| compound | space group | case | method | remark | result | expt. |
|---|---|---|---|---|---|---|
| high-pressure uranyl oxide | - | - | HSE06 | - | calculated minimum vertical gap between the valence and conduction bands 3.81 eV | UO3 (P21): band gap = 2.17 eV (experimental value quoted from Idriss) |
| Li3AlP2 | I-42d | - | r2SCAN | - | electronic part of the relative permittivity at the r²SCAN level 6.56 | - |
| (P2I4)(NH3) | P1 | - | r²SCAN+D4 | - | volume per atom 27.3 Å³/atom | - |
| Li3RhO3 | #1 | start: r²SCAN | G₀W₀@r²SCAN | - | smallest vertical quasi-particle gap at the G₀W₀ level with an r²SCAN reference 3.68 eV; offset of the smallest direct gap above the band gap in G0W0 starting from r2SCAN 0.14 eV | - |
| Co2VSi | #225 | - | PBEsol | - | smallest principal value of the phonon-limited resistivity tensor at 300 K 64.56 uOhm cm; mean spin polarization of the phonon-limited electrical conductivity 69 %; magnitude of the mean phonon-limited current spin polarization 69 %; largest phonon-limited transport spin polarisation along any direction 69 % | - |
| Hf3NiCu2Al3 | #189 | - | r2SCAN | - | mass density 9.36 g/cc; cohesive energy per atom 5.25 eV/atom; DOS at the Fermi level 0.39 per eV per atom | - |
| UMnB4 | #65 | - | r2SCAN | - | volume per atom 9.7 Å³/atom | - |
| TlCu2VS4 | #111 | - | HSE06 | - | calculated bandgap 2.05 eV | - |
| Ca2Y2Sb2O | #139 | - | r²SCAN+rVV10 | - | volume per atom 24.0 Å³/atom | - |
| TaW3C | #123 | - | r2SCAN | - | volume per atom 14.4 Å³/atom | - |
| Na2Ni3Se4 | #70 | - | HSE06 | - | calculated minimum vertical gap between the valence and conduction bands 1.49 eV | - |
| tin(II) selenide | #164 | - | vdW-DF-cx | - | total magnetic moment per atom 0.00 μ_B/atom | - |
| TbPd2Ge | #62 | - | PBE | 4f moments left out | total magnetic moment per atom 0.00 μ_B/atom | - |
| barium chromate(V) | #5 | - | r²SCAN+U | - | mass density 5.24 g/cc | Ba3Cr2O8 (hexagonal, R-3m): density = 5.25 g/cm³ (298 K) |
| Cs2TlBiF6 | Fm-3m | - | PBE | - | calculated minimum vertical gap between the valence and conduction bands 3.14 eV | - |
| β-NbRu | - | - | PBE | - | ΔH_f -0.17 eV/atom | - |
| Si2BON3 | R32 | - | AFQMC on cohesion (with the RPA's size correction) | - | cohesive energy from auxiliary-field quantum Monte Carlo 6.34 eV/atom; relative correlation contribution to the cohesive energy 31 % | - |
| Pt3Sb | #139 | - | PBE | - | ΔH_f -0.18 eV/atom | - |
| Na5LiSi2O7 | P1 | - | r2SCAN | - | mass density 2.60 g/cc; formation energy ΔE_cp relative to the most competing phases 56 meV/atom; cohesive energy per atom 4.79 eV/atom | - |
| LuVCo2Sb2 | #160 | - | LDA | - | volume per atom 17.0 Å³/atom | - |
| B1 lithium hydride | - | - | PBE | - | mass density 0.82 g/cc; formation energy ΔE_cp relative to the most competing phases -416 meV/atom; cohesive energy per atom 2.35 eV/atom | density = 0.78 g/cm³ (cubic, 298 K), cohesive energy = 467.56 kJ/mol (standard enthalpy of atomisation at 298 K) |
| LiFeSiO4 | #82 | transition: Néel | r²SCAN+rVV10 fit to orders | - | Curie-Weiss temperature from energy mapping -13 K; magnon band width W_mag (fit to spin configurations) 1 meV; spin-wave velocity (total-energy mapping) 0.6 km s⁻¹ | - |
| Mn4Pt3Sb4 | P-43m | - | PBE | - | ΔH_f -0.20 eV/atom | - |
| cubic double perovskite Ba2BiTaO6 | - | - | r2SCAN | - | electronic part of the relative permittivity at the r²SCAN level 5.05 | - |
| Ba2FeO3 | #62 | - | r²SCAN+U | - | mass density 6.00 g/cc; formation energy ΔE_cp relative to the most competing phases 58 meV/atom | - |
| GdC3 | #71 | - | r2SCAN | the magnetic order is undecided | total magnetic moment per atom 0.00 μ_B/atom | - |
| Re2Ni3Ge | #164 | - | r2SCAN | - | ΔH_f 0.04 eV/atom | - |
| elpasolite Cs2NaScBr6 | - | - | PBE | - | ΔH_f -1.79 eV/atom | - |
| Zn2Be5Se2I10 | P1 | - | HSE06 | - | calculated bandgap 3.97 eV | - |
| thorium monoarsenide | #225 | - | r2SCAN | - | volume per atom 27.2 Å³/atom | volume = 26.62 Å³/atom (diffraction) |
| LaInO3 | R3c | - | r2SCAN | - | calculated bandgap 3.55 eV | - |
| Sc12NiSi7 | #44 | non-spin-polarized | PBE | - | mass density 3.43 g/cc; cohesive energy per atom 5.00 eV/atom; DOS at the Fermi level 0.75 per eV per atom | - |